Q: What does PBE+U give for LiFeZrO₄ [Imma]?
A: The volume per atom is 12.1 A^3/atom.

Task: estimate the PBEsol+U result for BaAl₂TiO₆ [R32].
Answer: volume per atom 10.7 A^3/atom

Task: estimate the DFT-PBEsol result for Pb2ZrRuO6 [P4mm] (at 7.5 GPa).
Answer: volume per atom 12.7 A^3/atom

Task: estimate the PET-OMat-S (machine-learned potential) result for TlGaAl₂Sb₄ [P4̄m2].
Answer: volume per atom 32.2 A^3/atom

Task: estimate the DFT-PBEsol result for Zr₂CO [R3̄m] (P = 7.5 GPa).
Answer: volume per atom 11.9 A^3/atom

Q: What does PET-OMAD-S (machine-learned potential) give for HfZr₃C₃N [R3m] (+2.4% (0001) biaxial strain)?
A: The volume per atom is 12.8 A^3/atom.

Task: estimate the DFT-PBEsol result for Cd₅Al₃ [Amm2] (-0.5% (001) biaxial strain).
Answer: volume per atom 19.9 A^3/atom

Q: What does rVV10 give for Mn₂PdZn [P4/mmm]?
A: The volume per atom is 14.6 A^3/atom.

Task: estimate the MACE-MPA-0 (machine-learned potential) result for Mn₃Ni₆InGa₂ [P3̄m1] (-1.2% (0001) biaxial strain).
Answer: volume per atom 12.7 A^3/atom

Task: estimate the DFT-PBE result for InAl₂P₃ [P3m1].
Answer: volume per atom 22.6 A^3/atom

Task: estimate the GFN1-xTB (tight binding) result for Nb [Im-3m] (at 3 GPa).
Answer: volume per atom 18.6 A^3/atom
Experiment gives Nb (Im-3m) at ambient pressure a volume of 18.07 Å³/atom (diffraction).

Q: What does optB88-vdW give for ZrTiMo₂Si₄ [Pmm2]?
A: The volume per atom is 16.1 A^3/atom.

Task: estimate the PET-MAD-S 1.6 (machine-learned potential) result for Na₆SbBi [P6̄m2] (+1% uniaxial strain parallel to [0001]).
Answer: volume per atom 30.1 A^3/atom

Q: What does PET-OMAD-S (machine-learned potential) give for cubic perovskite KMgF₃ [Pm3̄m]?
A: The volume per atom is 12.7 A^3/atom.
As measured, KMgF3 (Pm-3m) has a volume of 12.67 Å³/atom (diffraction).

Task: estimate the DFT-PBE result for LuInO₃ [R3̄c].
Answer: volume per atom 14.3 A^3/atom

Task: estimate the DFT-PBEsol result for InGa₃AlAs₅ [Imm2] (Imm2-type order, 20% pairs of dissimilar atoms).
Answer: volume per atom 23.8 A^3/atom

Task: estimate the DFT-PBEsol result for beta-NiAl.
Answer: volume per atom 11.7 A^3/atom
Experiment gives it a volume of 11.96 Å³/atom (diffraction).

Task: estimate the CHGNet 0.3.0+D3(BJ) (machine-learned potential) result for W3MoSe8 [Imm2] (-1% biaxial strain in the (001) plane).
Answer: volume per atom 19.7 A^3/atom

Task: estimate the DFT-PBEsol result for CsMnP [P4/nmm] (ferromagnetic (100) planes stacked antiferromagnetically).
Answer: volume per atom 31.4 A^3/atom
Measurements on CsMnP (P4/nmm) find a volume of 26.67 Å³/atom (diffraction).

Task: estimate the DFT-r2SCAN result for InAlGa₂N₃P [Pm] (-2% (001) biaxial strain).
Answer: volume per atom 13.9 A^3/atom

Task: estimate the DFT-PBEsol result for W3Pt2Al4 [C222].
Answer: volume per atom 15.1 A^3/atom

Q: What does r²SCAN+D3(BJ) give for Sn4S5Se3 [Pm] (Pm order with 54% unlike pairs)?
A: The volume per atom is 24.3 A^3/atom.

Task: estimate the DFT (LDA) result for Ca2PBr [P-6m2].
Answer: volume per atom 29.6 A^3/atom

Q: What does DFT-r2SCAN give for HfZr3S8 [P-4m2]?
A: The volume per atom is 20.7 A^3/atom.

Task: estimate the PET-OMAD-S (machine-learned potential) result for Mn₃Ir [P6₃/mmc] (+0.8% (112̄0) biaxial strain).
Answer: volume per atom 11.4 A^3/atom

Task: estimate the PET-OMAD-S (machine-learned potential) result for ScGaAlN3 [P3m1].
Answer: volume per atom 12.0 A^3/atom

Task: estimate the PET-MAD-S 1.6 (machine-learned potential) result for ZrTi₃Nb₂N₆ [P4/mmm] (+3% uniaxial strain parallel to [100]).
Answer: volume per atom 10.6 A^3/atom

Task: estimate the PBE+D3(BJ) result for CuAlO₂ [I4mm] (P = 8 GPa).
Answer: volume per atom 11.3 A^3/atom
Experimentally, CuAlO2 (R-3m) at ambient pressure has a volume of 10.04 Å³/atom (diffraction).

Task: estimate the DFT-PBE result for InBP₂ [R3m] (-3.6% (0001) biaxial strain).
Answer: volume per atom 17.5 A^3/atom

Q: What does SevenNet-l3i5 (machine-learned potential) give for TiCrAlC [P3m1]?
A: The volume per atom is 12.5 A^3/atom.

Task: estimate the DFT-PBEsol result for RuWO₅ [Amm2].
Answer: volume per atom 12.8 A^3/atom

Q: What does MACE-MPA-0+D3(BJ) (machine-learned potential) give for Ba2ZrTiO6 [Fm-3m] (started as Fm-3m)?
A: The volume per atom is 14.0 A^3/atom.